First-principles data

[N12-SX] Mg3La4Sn [R-3m], on the lattice of Mg3Y4Sn: computed band gap = 0.00 eV
[PET-MAD-S 1.6 (machine-learned potential)] Ge2 Ta1 [P6222, hexagonal]: volume = 15.9 Å³/atom [measured: volume 15.79 Å³/atom (diffraction)]